Simulation summary

According to DFT-r2SCAN, GdTh₂O₅F (P3̄m1, #164) (remark: the magnetic order is undecided) has a magnetic moment per atom of 0.8 μB per atom. At the DFT-r2SCAN level, TbAuGe (P6₃mc, #186) (remark: 4f moments left out) shows a magnetic moment per atom of 0.0 μB per atom. At the r²SCANh level, LiCaP (Pnma, #62) shows a magnetic moment per atom of 0.0 μB per atom. At the r²SCAN+U+rVV10 level, MnMoO₄ (I4₁/a, #88) shows a mean atomic volume of 11 A^3/atom. Experiment gives MnMoO4 (C2/m) a volume of 14.23 Å³/atom (diffraction). According to DFT-HSE06, SrS (Pm-3m) has a calculated min. direct gap of 2.85 eV, a volumetric mass density of 4.11 g/cm^3 and an E_hull (compound itself excluded from the hull) of 306 meV atom⁻¹. In the lab, SrS (NaCl type, Fm-3m) shows a smallest direct gap of 4.83 eV (single crystal, 2 K, direct gap at X point). In the lab, SrS (cubic, Fm-3m) shows a density of 3.7 g/cm³ (288 K). According to DFT-r2SCAN, BaSrZrTiN4 (P4mm) has a mean atomic volume of 16 A^3/atom. According to DFT-r2SCAN, Li2ZnSi (P63/mmc) has an E_form of -0.3 eV per atom. According to r²SCAN+U, CrV(PO4)2F2 (P-1) (remark: the magnetic order is undecided) has a magnetic moment per atom of 0.2 μB per atom. According to DFT-r2SCAN, M'-YTaO4 (P2/c) (no spin) has a mean atomic volume of 12 A^3/atom. In the lab, YTaO4 (P2/c) shows a volume of 12.22 Å³/atom (diffraction). At the DFT-r2SCAN level, BaMn2H6 (P6/mmm) shows a calculated E_g of 0.0 eV. At the DFT-r2SCAN level, Chevrel-phase HgMo₆S₈ shows a mean atomic volume of 19 A^3/atom. At the r²SCAN+U level, Li₂AlMoO₄ (P1̄, #2) (NM calculation) shows a volumetric mass density of 4.84 g/cm^3. According to DFT-r2SCAN, Li2MgSnS4 (P21/c) has a magnetic moment per atom of 0.0 μB per atom. According to DFT-r2SCAN, SrGe2 (P4332) has a volumetric mass density of 5.02 g/cm^3, an atomisation energy per atom of 3.70 eV per atom and an electronic density of states at the Fermi level N(E_F) of 0.028 per eV per atom. At the r²SCAN+rVV10 level, RaCrF₆ (R3̄m, #166) shows a volumetric mass density of 5.65 g/cm^3, an E_hull (compound itself excluded from the hull) of -118 meV atom⁻¹ and an atomisation energy per atom of 4.76 eV per atom. At the DFT-HSE06 level, Ca₅AuBi₃ (P6₃/mcm, #193) shows a calculated E_g of 0.0 eV.